First-principles data

- Mn2FeP12 in P-1: PBE atomic volume 15 Å³/atom
- MgSnZn2O4 in C2/m, under an applied pressure of 4 GPa: r2SCAN atomic volume 11 Å³/atom
- monoclinic zirconium oxide in P2_1/c: PBE atomic volume 12 Å³/atom [measured: volume = 11.88 Å³/atom (diffraction)]
- Mg3H4Se5 in P-3m1, under an applied pressure of 6 GPa: PBE+D3(BJ) atomic volume 16 Å³/atom
- NiO (nickel monoxide) in P4_2/mmc, ε_[100] = +1%, uniaxial: LDA atomic volume 9 Å³/atom [measured: unstrained NiO (Fm-3m): volume = 9.11 Å³/atom (diffraction)]
- BiTaO4 (bismuth orthotantalate) in Cmmm: PBEsol atomic volume 14 Å³/atom [measured: BiTaO4 (Pnna): volume = 13.72 Å³/atom (diffraction)]
- RuFe3Sn4 in R3: PET-OMat-S (machine-learned potential) atomic volume 17 Å³/atom
- ScNbNi2 in Pm, -3% uniaxial strain along [001]: PBE atomic volume 15 Å³/atom
- KNa3In2Al2 in P-4m2, ε_[110] = -0.5%, uniaxial: MACE-MPA-0 (machine-learned potential) atomic volume 25 Å³/atom
- zinc-blende Si0.5Ge0.5: PBEsol atomic volume 21 Å³/atom
- Ba2TaIrO6 in P4/mmm, under biaxial strain of +1.5% in the (001) plane: r2SCAN atomic volume 14 Å³/atom
- W3CrO12 in Cm, under an applied pressure of 5 GPa: BLYP atomic volume 14 Å³/atom
- CsCu2Br3 in Cmcm, ε_[010] = +1%, uniaxial: PET-OMAD-S (machine-learned potential) atomic volume 28 Å³/atom [measured: unstrained CsCu2Br3 (Cmcm): volume = 29.52 Å³/atom (diffraction)]
- SiO2 in C2: PET-OMat-S (machine-learned potential) atomic volume 18 Å³/atom [measured: SiO2 (P3221): volume = 12.57 Å³/atom (diffraction)]
- ZrHfO4 in P21212: r2SCAN atomic volume 12 Å³/atom
- MgNi3O4 in R-3m, under an applied pressure of 1.5 GPa: PBEsol atomic volume 9 Å³/atom
- Li4Fe5Sb3O16 in P1: PBE+U atomic volume 11 Å³/atom
- Pb2ZrNbO6 in P4mm: SevenNet-0 (machine-learned potential) atomic volume 15 Å³/atom
- perovskite-type rubidium niobate in Amm2, under biaxial strain of -3% in the (001) plane: PBEsol atomic volume 13 Å³/atom [measured: unstrained RbNbO3 (Amm2): volume = 13.63 Å³/atom (300 K, diffraction)]
- Au3In3N2P2 in P4mm: PET-MAD-S 1.6 (machine-learned potential) atomic volume 19 Å³/atom
- MnPd2Sb in P4/mmm, spin-unpolarized: rSCAN atomic volume 15 Å³/atom [measured: MnPd2Sb (Fm-3m): volume = 16.48 Å³/atom (diffraction)]
- Ru2IrNi in P2/m, under an applied pressure of 20 GPa: LDA atomic volume 12 Å³/atom
- MgRu6As2P2 in Amm2, under biaxial strain of -1% in the (001) plane: PET-MAD-S 1.6 (machine-learned potential) atomic volume 14 Å³/atom
- TiVSi4 in Amm2: PBEsol atomic volume 13 Å³/atom
- NbW2MoSi8 in P2/m: LDA atomic volume 13 Å³/atom
- BaHgO2 in P3121: MACE-MPA-0 (machine-learned potential) atomic volume 24 Å³/atom [measured: BaHgO2 (P6322): volume = 20.59 Å³/atom (diffraction)]
- Co2NiCu in Pmm2, under biaxial strain of -1.2% in the (001) plane: MACE-MPA-0 (machine-learned potential) atomic volume 11 Å³/atom
- LiCa2V3O9 in C2: PBE+U atomic volume 11 Å³/atom
- YTlO3 in R32: r2SCAN+D3(BJ) atomic volume 14 Å³/atom
- Ba3SrBi2O9 in P-3m1: r2SCAN atomic volume 17 Å³/atom
- TaWCrC in P-3m1, P-3m1 configuration, 17% heteroatomic pairs: MACE-MPA-0 (machine-learned potential) atomic volume 13 Å³/atom
- Ti3Al3C5 in P6_3/mmc: r2SCAN atomic volume 11 Å³/atom